Crystal & Space group & System & measured & Method & Remark & Result \\
\hline
triclinic BaK2HfSe3S & P1 & - & - & AM05 & - & calculated smallest direct gap 2.906 eV \\
rhombohedral Pt3TeSe5 & R3 & - & - & rVV10 & - & volume 22.6 Å³/atom \\
orthorhombic AgInGa & Ima2 & on the lattice of AgInSn & - & rMGGAC & - & density of states within about 0.2 eV of the Fermi level 0.418 states/eV per atom \\
cubic rubidium magnesium trichloride & - & - & RbMgCl3 (P63/mmc): volume 25.54 Å³/atom (diffraction) & PET-OMAD-S+D3(BJ) (machine-learned potential) & - & volume 23.6 Å³/atom \\
tetragonal HfNb2CN2 & I4mm & - & - & r²SCAN+D3(BJ)+SOC & - & volume 11.2 Å³/atom \\
trigonal ordered Zr0.5Ti0.5As & P-3m1 & - & - & PET-OMat-S (machine-learned potential) & - & lowest optical phonon at the zone centre (negative if imaginary) 73.36 cm⁻¹ \\
triclinic ordered CaGa2Se2.5S1.5 & P1 & - & - & PBEsol & - & static permittivity 12.7 \\
tetragonal B2PAs & P-4m2 & - & - & r²SCAN & - & lattice constant a 3.292 Å; lattice constant c 4.662 Å; density 4.191 g/cm³; mean distance to the nearest neighbour 2.000 Å \\
HfPdAgIn & F-43m & - & - & r²SCAN & - & electron-phonon coupling constant λ 0.396; electrons' mean free path at 300 K 6.107 nm \\
Hf3SSe4Te & P3m1 & - & - & HSE06+D3(BJ) & - & volume 24.0 Å³/atom \\
monoclinic Ac3H3I2ClBr3 & Cm & - & - & HISS+SOC & - & calculated band gap 5.13 eV \\
orthorhombic Co4CuAgAl2 & Cmmm & +4.5% biaxial strain in the (001) plane & - & EAM (force field) & - & energy relative to the unstrained cell 32.25 meV/atom; mean in-plane stress, positive in tension 8.551 GPa \\
tetragonal La3Ga & I4/mmm & - & - & PET-OMAD-S (machine-learned potential) & - & energy of formation -0.38 eV/atom \\
trigonal CaSbAsO6 & P312 & - & - & PBEsol & - & long-wavelength refractive index (mean over directions) 1.916; birefringence (extraordinary less ordinary index) -0.207 \\
cubic Sm3CoSn & Pm-3m & - & - & PET-OMat-S (machine-learned potential) & without LO-TO splitting & top optical phonon 158 cm-1 \\
V4C2AsSe & P-6m2 & - & - & r²SCAN & - & calculated band gap 0.00 eV \\
ferroelectric LiNbO3 & R3c & +1% biaxial strain in the (0001) plane & unstrained LiNbO3 (R3c): smallest direct gap 3.8 eV (single crystal, optical absorption) & MN12-SX & - & calculated smallest direct gap 5.398 eV \\
tetragonal InGa5Sb6 & P-4m2 & - & - & HSEsol & - & calculated band gap 0.52 eV \\
trigonal Pt2CuAl3 & P-3m1 & - & - & r²SCAN-L & - & density of states within about 0.2 eV of the Fermi level 0.230 states/eV per atom \\
orthorhombic BiMoN3 & Cmcm & - & - & HSE06 & - & calculated band gap 0.98 eV \\
HfZrSe3Te & P3m1 & -2.25% uniaxial strain along [1-100] & - & HSE06+D3(BJ) & - & density of states within about 0.2 eV of the Fermi level 0.131 states/eV per atom; energy relative to the unstrained cell 4.341 meV/atom; uniaxial stress, positive in tension -2.503 GPa \\
spinel CdIn2O4 & Fd-3m & -1.2% biaxial strain in the (111) plane & - & LDA & - & calculated smallest direct gap 1.034 eV \\
monoclinic Al3Tl2P3S3 & Pm & - & - & r²SCAN & - & energy of formation -0.56 eV/atom \\
Cd3Zn5S5Se3 & P3m1 & on the lattice of Mg3Zn5S5Se3 & - & PBEsol & - & calculated smallest direct gap 1.132 eV \\
monoclinic ordered Zn0.5Hg0.5BiAs & Pm & - & - & HSE06 & - & energy of formation 0.10 eV/atom \\
triclinic Ba2IrBiO6 & P-1 & - & - & r²SCAN & doubtful & net moment 0.20 μB/atom \\
LaScS2 & R3m & - & - & LDA (VWN) & doubtful & mean Fermi velocity 3.383 10⁵ m/s \\
rhombohedral CaAl2TiO6 & R3 & - & - & PBEsol & - & lowest optical phonon at the zone centre (negative if imaginary) 161.9 cm⁻¹; mean electronic relative permittivity 4.397; long-wavelength refractive index (mean over directions) 2.097; birefringence (extraordinary less ordinary index) -0.099 \\
rhombohedral tellurium(VI) oxide & R-3c & +2.4% biaxial strain in the (0001) plane & - & r²SCAN & - & strain normal to the (0001) plane -1.436 % \\
tetragonal strontium monoxide & P42/mnm & on the lattice of BaO & unstrained SrO (Fm-3m): band gap 5.8 eV & r²SCAN+SOC & - & calculated band gap 2.42 eV \\
tetragonal Y2VAsO8 & I-4m2 & - & - & HSE06 & doubtful: it includes the strain energy of another functional's geometry & energy of mixing from YVO4 and YAsO4 in the I41/amd structure -0.164 meV/atom \\
hexagonal ordered In1.5Al0.5O3 & P-6m2 & - & - & HSE06 & - & volume 12.2 Å³/atom \\